Computed values

With r²SCAN, we obtain for Pb$_{2}$SnSiAs$_{4}$ in I-4 a calculated band gap of 0.30 eV. With HSE06, we obtain for Ga4NP2Bi in Pmm2 a lowest zone-centre optic mode frequency (negative when imaginary) of 45.12 cm⁻¹. Calculations on RbNaZn2Sb2 in P-3m1 with evGW0@PBEsol yield a calculated band gap of 1.20 eV. Calculations on Hg2SiGeSe2 in Pc with vdW-DF2 (remark: doubtful: it relaxed to a cell whose proportions differ from the given one's by over 8%) yield a reciprocal of the direction-averaged inverse hole effective mass of 0.592 m_e and a highest Γ-point phonon frequency of the simulation cell of 272.9 cm⁻¹. Calculations on SmTlSe2 in R-3m with PBEsol yield a net magnetic moment μ of 1.27 μB/atom. With HSE06, we obtain for AgCuZnGeS$_{4}$ in I-4 a calculated minimum direct band gap of 1.607 eV and a reciprocal of the direction-averaged inverse hole effective mass of 0.452 m_e. Calculations on wolframite-type magnesium molybdate with optB86b-vdW yield a heat of formation of -2.54 eV per atom. In the lab, MgMoO4 (C2/m) shows a formation enthalpy of -329.9 kcal/mol (298 K). Calculations on Ta$_{2}$CrMn$_{2}$Fe in C2/m with r2SCAN+rVV10 (remark: doubtful) yield a net magnetic moment μ of 0.79 μB/atom. Calculations on SrInB$_{2}$O$_{6}$ in R-3 with r²SCAN yield a D(E) averaged from about 0.2 eV below to about 0.2 eV above E$_{F}$ of 0.571 states/eV per atom. With r²SCAN, we obtain for Cu$_{3}$AsSe$_{4}$ in P-43m (pressure: 1 GPa) (remark: without LO-TO splitting) a highest optical phonon frequency at Γ of 219 cm⁻¹. With r²SCAN, we obtain for Ru$_{2}$CoAl$_{3}$ in P4/mmm an average volume per atom of 12.7 Å^3/atom. With HSE06, we obtain for BaAg$_{2}$GeSSe$_{3}$ in P1 (uniaxial strain ∥ [100]: -1%) an a of 6.431 Å, a b lattice parameter of 6.575 Å, a lattice parameter c of 6.556 Å, a volumetric mass density of 5.461 g/cm^3, an average nearest-neighbour interatomic distance of 2.495 Å and a minimum first-shell distance around S of 2.217 Å. With TM, we obtain for Fe$_{2}$Ga$_{2}$Ge in P-3m1 (remark: not the ground state) a D(E) averaged from about 0.2 eV below to about 0.2 eV above E$_{F}$ of 0.827 states/eV per atom, a spin polarization near the Fermi level of -69.52 % and a largest single-site spin moment (m$_{max}$) of 1.657 μ_B. With PET-OMAD-S (machine-learned potential), we obtain for VPtAl2 in P4/mmm (remark: without LO-TO splitting) a highest optical phonon frequency at Γ of 373 cm⁻¹. With PET-OMat-S (machine-learned potential), we obtain for NiAlH$_{6}$ in R-3 an incompressibility of 35 GPa. With r2SCAN+D3(BJ), we obtain for CaLa$_{2}$O$_{4}$ in Fd-3m a low-frequency dielectric constant of 16.7. With r²SCAN, we obtain for NaAg$_{2}$ScCl$_{6}$ in R-3 (uniaxial strain ∥ [1-100]: +2%) a low-frequency dielectric constant of 10.1. With HSE06, we obtain for gamma-MoC in P-6m2 (+2% biaxial strain in the (10-10) plane) a lowest zone-centre optic mode frequency (negative when imaginary) of 471.1 cm⁻¹. Calculations on Ni$_{3}$InSnSe$_{2}$ in R-3m with PBEsol yield a lowest zone-centre optic mode frequency (negative when imaginary) of 84.50 cm⁻¹, a basal-plane resistivity due to electron-phonon scattering at 300 K of 29.97 μΩ·cm, a ρ$_{ph}$(300 K) along c of 67.89 μΩ·cm, a total EPC strength λ of 0.417 and a mean free path l$_{e}$ of conduction electrons at 300 K of 4.731 nm. With optB88-vdW, we obtain for BiSbSe$_{3}$ in R3m (pressure: 3 GPa) an average volume per atom of 26.8 Å^3/atom. Calculations on Ba$_{5}$Mg in P4/mmm with PET-OMat-S (machine-learned potential) yield a lowest zone-centre optic mode frequency (negative when imaginary) of 27.99 cm⁻¹. Calculations on Cs$_{6}$OTe$_{2}$ in Fm-3m with SevenNet-l3i5 (machine-learned potential) (remark: without LO-TO splitting) yield a highest optical phonon frequency at Γ of 190 cm⁻¹. Calculations on NaHClF in Pmn2$_{1}$ with r²SCAN yield a heat of formation of -1.85 eV per atom. Calculations on rutile niobium dioxide in P4$_{2}$/mnm with PBEsol yield an average volume per atom of 11.7 Å^3/atom. When NbO2 (I41/a) is measured, the volume is 11.71 Å³/atom (diffraction).